{"compound": "BaRu2Ge2 (100)", "space_group": "Fddd, No. 70", "system": "9.5 Å film", "method": "r2SCAN+SOC", "remark": "doubtful: it includes the strain energy of another functional's geometry", "surface energy [J/m2]": 1.38}
{"compound": "RbTi5Se8", "space_group": "C2/m", "system": "neutral Se vacancy (site 1 of 4), 28-atom cell", "method": "PBEsol+DMFT", "largest lasting moment of a d shell in the paramagnet [μB]": 0.456, "largest instantaneous moment of a d shell [μB]": 1.614}
{"compound": "InGeGaTe3", "space_group": "P3m1", "system": "(11-20) surface, 6.3 Å film", "method": "WC", "remark": "doubtful: it includes the strain energy of another functional's geometry", "surface energy [J/m2]": 0.45}
{"compound": "Pd4Au4Ag (100)", "space_group": "I4/mmm, No. 139", "system": "12.7 Å film", "method": "HSE06", "theoretical band gap [eV]": 0.00}
{"compound": "Ti2Rh2ZnCu", "space_group": "C2/m, No. 12", "method": "r2SCAN", "density [g/cm³]": 8.168, "mean distance to the nearest neighbour [Å]": 2.555, "lattice constant a [Å]": 8.446, "lattice constant b [Å]": 4.183, "lattice constant c [Å]": 4.955, "β of the conventional cell [°]": 90.82}
{"compound": "In2Al (010)", "space_group": "Fddd, No. 70", "system": "7.2 Å film", "method": "r2SCAN", "surface energy [J/m2]": 0.53}
{"compound": "YPd7Si2", "space_group": "I4/mmm, No. 139", "system": "H_i^{×} defect, 30-atom cell", "method": "r2SCAN+D3(BJ)-ATM", "density of states within about 0.4 eV of the Fermi level [states/eV per atom]": 0.267}
{"compound": "Sr3Al2O6", "space_group": "I4/mmm, No. 139", "method": "PBEsol", "hole mass (harmonic mean over directions) [m_e]": 1.055, "shear modulus (Hill average) [GPa]": 73.70, "Young's modulus (Hill average) [GPa]": 186.1, "elastic constant C11 [GPa]": 206.2, "elastic constant C12 [GPa]": 139.9}
{"compound": "La2Rh3GaSi4", "space_group": "P-4m2, No. 115", "method": "r2SCAN+SOC", "density of states within about 0.4 eV of the Fermi level [states/eV per atom]": 0.526}
{"compound": "Y2PtTe (11-20)", "space_group": "R-3m, No. 166", "system": "8.2 Å film", "method": "HSE06", "density of states within about 0.2 eV of the Fermi level [states/eV per atom]": 0.376}
{"compound": "Sn3Ge2Si3", "space_group": "P3m1, No. 156", "system": "V_Ge^{×} defect (next to 4 Si), 32-atom cell", "method": "PBEsol", "density of states within about 0.4 eV of the Fermi level [states/eV per atom]": 0.253}
{"compound": "In3GaAs4", "space_group": "Pm, No. 6", "system": "As_i^{×} defect, 32-atom cell", "experiment": "undoped In0.75Ga0.25As (alloy, F-43m): band gap = 0.57 eV (12 K, band-to-band photoluminescence peak)", "method": "PBE0", "theoretical widest gap near the Fermi level [eV]": 1.096, "theoretical gap between filled and empty levels [eV]": 1.096, "net spin moment of the cell [μB]": 1, "largest spin moment on one atom [μB]": 0.284}
{"compound": "Ag4HgGe2S7", "space_group": "Cc, No. 9", "method": "OFR2", "remark": "doubtful: it includes the strain energy of another functional's geometry", "formation energy [eV/atom]": -0.28}
{"compound": "UCu5", "space_group": "F-43m", "system": "neutral U vacancy, 24-atom cell", "method": "HSE06", "remark": "doubtful: the cells may be in different spin or electronic states, so their differences needn't come from the stated change", "net spin moment of the cell [μB]": 6.532}
{"compound": "P", "space_group": "P-3m1, No. 164", "system": "ultrathin sheet, 1 layer", "method": "HSE06+D3(BJ)", "electron affinity [eV]": 3.90}
{"compound": "BaLaAu2Sn2 (11-20)", "space_group": "P-3m1, No. 164", "system": "9.6 Å film", "method": "PET-OMat-S (machine-learned potential)", "surface energy [J/m2]": 0.67}